Calculated properties

HISS gives HfAu3 (I4/mmm) a cell volume per atom of 18.0 Å³/atom.
r2SCAN+D3(BJ) gives monoclinic PbGe5P6 (Cm, monoclinic) a cell volume per atom of 22.7 Å³/atom.
GFN1-xTB (tight binding) predicts that InGa3As4 (Amm2) has a cell volume per atom of 25.7 Å³/atom.
rev-vdW-DF2+U gives orthorhombic CuAgO2 (Pmna, orthorhombic) a cell volume per atom of 12.5 Å³/atom. In the lab, CuAgO2 (R-3m) shows a volume of 12.39 Å³/atom (diffraction).
PBEsol+D4 predicts that cubic GaB3N4 (P-43m, cubic) has a cell volume per atom of 7.1 Å³/atom.
HSE06+D3 predicts that trigonal TeAsCl (P3m1, trigonal) has a cell volume per atom of 26.8 Å³/atom.
HSE06+D3(BJ) predicts that trigonal Mo3SnS6Se2 (P3m1, trigonal) has a cell volume per atom of 18.2 Å³/atom.
PET-OMAD-S (machine-learned potential) predicts that tetragonal Ge13C (I-4m2, tetragonal) ((001)-plane biaxial strain: +1%) has a cell volume per atom of 21.2 Å³/atom.
DFT-HSE06 predicts that monoclinic CaRu2S5O (Cm, monoclinic) has a cell volume per atom of 16.7 Å³/atom.
WC predicts that γ-magnesium orthogermanate has a cell volume per atom of 10.3 Å³/atom. Experiment gives Mg2GeO4 (Fd-3m) a volume of 10.01 Å³/atom (diffraction).
TPSSh predicts that monoclinic ordered InBr0.5Cl0.5 (Pm, monoclinic) has a cell volume per atom of 31.0 Å³/atom.
SevenNet-l3i5 (machine-learned potential) predicts that rhombohedral BaAg2Ga (R-3m, rhombohedral) has a cell volume per atom of 27.2 Å³/atom.
DFT-PBEsol predicts that hexagonal ZrTiGe (P-62m, hexagonal) has a cell volume per atom of 17.6 Å³/atom.
DFT (LDA) gives In5GaS8 (I-4) (at 8 GPa) (remark: doubtful: it relaxed to a cell whose proportions differ from the given one's by over 8%) a cell volume per atom of 17.8 Å³/atom.
AM05 predicts that WC-type NbN (P-6m2) (-1% uniaxial strain along [11-20]) has a cell volume per atom of 10.6 Å³/atom. Measurements on unstrained NbN (P-6m2) find a volume of 10.44 Å³/atom (diffraction).
DFT (LDA) gives hexacelsian (barium aluminosilicate) (P-3, trigonal) a cell volume per atom of 14.2 Å³/atom. Measurements on BaAl2Si2O8 (P21/c) find a volume of 14.35 Å³/atom (diffraction).
DFT-PBEsol gives orthorhombic La2MnCoSi6 (Amm2, orthorhombic) (remark: doubtful: it relaxed to a cell whose proportions differ from the given one's by over 8%) a cell volume per atom of 16.7 Å³/atom.
DFT-PBEsol gives orthorhombic ordered PbSe0.75Te0.25 (Cmmm, orthorhombic) a cell volume per atom of 29.6 Å³/atom.
DFT-PBEsol gives HfNb5N6 (P-6m2) a cell volume per atom of 10.6 Å³/atom.
rev-vdW-DF2 predicts that tetragonal Y2PdRh (P4/mmm, tetragonal) has a cell volume per atom of 20.4 Å³/atom.
DFT-PBEsol gives VWIrPt (Pmmm) a cell volume per atom of 14.2 Å³/atom.
HISS gives orthorhombic In2Al2NP3 (Pmm2, orthorhombic) (uniaxial [010] strain of -1.5%) a cell volume per atom of 19.5 Å³/atom.
PET-OMAD-S (machine-learned potential) predicts that monoclinic Ti2HgI2Br2 (C2/m, monoclinic) has a cell volume per atom of 29.4 Å³/atom.
DFT-PBEsol predicts that hexagonal TiRh3 (P63/mmc, hexagonal) has a cell volume per atom of 13.8 Å³/atom. Experimentally, TiRh3 (Pm-3m) has a volume of 13.96 Å³/atom (diffraction).
r2SCAN+D3(BJ) gives monoclinic ordered InSe0.75S0.25 (Cm, monoclinic) a cell volume per atom of 28.8 Å³/atom.
PET-OMAD-S (machine-learned potential) predicts that cubic TaNi2In (Fm-3m, cubic) has a cell volume per atom of 14.2 Å³/atom.
MACE-MPA-0+D3(BJ) (machine-learned potential) gives rhombohedral ordered In0.75Ga0.25Se (R3m, rhombohedral) a cell volume per atom of 28.9 Å³/atom.
r2SCAN+rVV10 predicts that orthorhombic Hf3GeC (Cmcm, orthorhombic) has a cell volume per atom of 16.5 Å³/atom.
DFT-r2SCAN predicts that β′-molybdenum(VI) oxide ((001)-plane biaxial strain: +2%) has a cell volume per atom of 13.9 Å³/atom. In the lab, unstrained MoO3 (P21/c) shows a volume of 13.18 Å³/atom (diffraction).
SevenNet-l3i5 (machine-learned potential) predicts that hexagonal KNaTe (P-62m, hexagonal) has a cell volume per atom of 34.8 Å³/atom. Measurements on KNaTe (Pnma) find a volume of 33.78 Å³/atom (diffraction).
DFT-HSE06 gives orthorhombic Al2MoNi (Cmmm, orthorhombic) a cell volume per atom of 13.3 Å³/atom.
GFN1-xTB (tight binding) gives trigonal Sn7Ge4Si (P3m1, trigonal) a cell volume per atom of 29.2 Å³/atom.